Computed values

According to LDA+SOC, YbPd₂Pt in P4/mmm (-0.8% equibiaxial strain in (001)) has a V/N of 15.8 Å^3/atom. According to r2SCAN meta-GGA, NaYAg₂Cl₆ in R3 (at 6 GPa) has a V/N of 22.1 Å^3/atom. According to rev-vdW-DF2, TlGaSSe in P63mc (+1.2% uniaxial strain along [11-20]) has a V/N of 26.3 Å^3/atom. According to PET-OMAD-S (machine-learned potential), Sc5Ag4Zn in P4/mmm (-4.5% uniaxial strain along [110]) has a V/N of 18.8 Å^3/atom. At the rigid-ion Morse (force field) level, Cu2FeAlO4 in P-3m1 shows a V/N of 10.4 Å^3/atom. At the PET-MAD-S 1.6 (machine-learned potential) level, PbSnSeTe in Pmm2 (-1.2% biaxial strain in the (001) plane) shows a V/N of 31.1 Å^3/atom. At the DFT-LDA level, Sr3Zn2P4 in C2/m shows a V/N of 21.5 Å^3/atom. According to PET-MAD-S 1.6 (machine-learned potential), TiNb3CN3 in P3m1 (-3.6% uniaxial strain along [11-20]) has a V/N of 10.6 Å^3/atom. According to DFT (PBEsol), Rh₅Mn in P4/mmm has a V/N of 13.0 Å^3/atom. At the DFT (PBEsol) level, Eu₂NiCuAs₂ in P6̄m2 shows a V/N of 19.5 Å^3/atom. At the DFT (PBEsol) level, Ta3Nb in Cmcm shows a V/N of 17.7 Å^3/atom. According to MACE-MPA-0 (machine-learned potential), ordered Sn₂ZnS₁.₅Se₁.₅ in C2/m (at 1.5 GPa) has a V/N of 23.3 Å^3/atom. According to EAM (force field), dhcp Al (+1.5% equibiaxial strain in (0001)) has a V/N of 16.9 Å^3/atom. In the lab, unstrained Al (Fm-3m) shows a volume of 16.41 Å³/atom (diffraction). According to HSE06 hybrid DFT, ZrTa2SiC4 in P3m1 has a V/N of 13.6 Å^3/atom. According to N12, Ga₅AlAs₄Sb₂ in P3m1 has a V/N of 24.5 Å^3/atom. According to MACE-MPA-0 (machine-learned potential), Ti₄N in Cmce has a V/N of 14.5 Å^3/atom.